Simulation summary

PBEsol run on CaZrTi2O7 [C2] finished: cell volume per atom = 13.9 A^3/atom
vdW-DF2 run on O [I4/mmm], at 2 GPa finished: cell volume per atom = 10.8 A^3/atom
PBEsol run on CoAg4Cu5 [P3m1] finished: cell volume per atom = 13.6 A^3/atom
r²SCAN+rVV10 run on Y4Ag2ZnGa [R-3m] finished: cell volume per atom = 23.1 A^3/atom
PBEsol run on CoInRu4 [Pm] finished: cell volume per atom = 13.9 A^3/atom
HSE06 run on YCu2Sn2 [P4/nmm], +2% biaxial strain in the (001) plane finished: cell volume per atom = 20.8 A^3/atom
r²SCAN run on Ba2CuNi3P8 [P-4m2], -3.6% uniaxial strain along [110] finished: cell volume per atom = 17.6 A^3/atom
HSE06 run on Mg2HgSe2Te [Cm] finished: cell volume per atom = 29.5 A^3/atom
PET-OMat-S (machine-learned potential) run on CaAuAl4Ge2 [R-3m] finished: cell volume per atom = 20.7 A^3/atom
PET-OMAD-S (machine-learned potential) run on Rh2NiCuAl4 [Amm2], at 10 GPa finished: cell volume per atom = 12.1 A^3/atom
PBEsol run on Cu2BiScSe4 [Pmm2] finished: cell volume per atom = 25.3 A^3/atom
SevenNet-0 (machine-learned potential) run on Nb2Ga3Si [Fddd] finished: cell volume per atom = 16.1 A^3/atom
HSE06 run on ordered BeZn0.5Hg2.5S4 [C2] finished: cell volume per atom = 21.6 A^3/atom
r²SCAN run on CoNi5 [P-62m] finished: cell volume per atom = 10.5 A^3/atom
SevenNet-l3i5 (machine-learned potential) run on MgMnSn2O6 [R3] finished: cell volume per atom = 12.1 A^3/atom
MS-B86bl run on L12 Ni3Sn [Pm-3m], -2.4% uniaxial strain along [001] finished: cell volume per atom = 12.5 A^3/atom [observed: unstrained Ni3Sn (Pm-3m): volume 13.03 Å³/atom (diffraction)]
rev-vdW-DF2 run on ordered HfPtSe2.5Te1.5 [Pm] finished: cell volume per atom = 24.7 A^3/atom
HSE06 run on Sr2SnO4 [P4_2/ncm], -0.5% uniaxial strain along [001] finished: cell volume per atom = 14.9 A^3/atom
rVV10 run on C16H10ZnN4O2 [P-1] finished: cell volume per atom = 9.9 A^3/atom
MACE-MPA-0 (machine-learned potential) run on RuAl2 [I4/mmm], -0.5% uniaxial strain along [001] finished: cell volume per atom = 13.8 A^3/atom
PBEsol run on Ca5Cd4Sn [P4/mmm] finished: cell volume per atom = 26.8 A^3/atom
EAM (force field) run on Pd8Ni3Pt [P1] finished: cell volume per atom = 14.0 A^3/atom
PET-OMat-S (machine-learned potential) run on YMn2SnSi [I4mm], -1% uniaxial strain along [110] finished: cell volume per atom = 18.0 A^3/atom
PBEsol run on CaCrRh2 [P4/mmm], at 6 GPa finished: cell volume per atom = 15.2 A^3/atom
HSE06 run on YLuN2 [P-3m1], +2.4% biaxial strain in the (0001) plane finished: cell volume per atom = 14.6 A^3/atom
MACE-MPA-0+D3(BJ) (machine-learned potential) run on SF6 [Im-3m], at 6 GPa finished: cell volume per atom = 12.1 A^3/atom [observed: SF6 (C2/m) at ambient pressure: volume 12.64 Å³/atom (diffraction)]
MACE-MPA-0 (machine-learned potential) run on ordered ScTa0.5Nb0.5O4 [Pnc2] finished: cell volume per atom = 11.9 A^3/atom
r²SCAN run on Au3Ag4 [Immm] finished: cell volume per atom = 17.4 A^3/atom
PBEsol run on CaSnTeO6 [P312], +2% uniaxial strain along [1-100] finished: cell volume per atom = 13.6 A^3/atom
r²SCAN+rVV10 run on CS2 [Pa-3] finished: cell volume per atom = 26.0 A^3/atom
rVV10 run on C6H5IN2 [P-1], at 4 GPa finished: cell volume per atom = 10.6 A^3/atom
HSE06 run on BaPb2Nb2O8 [R3m] finished: cell volume per atom = 17.3 A^3/atom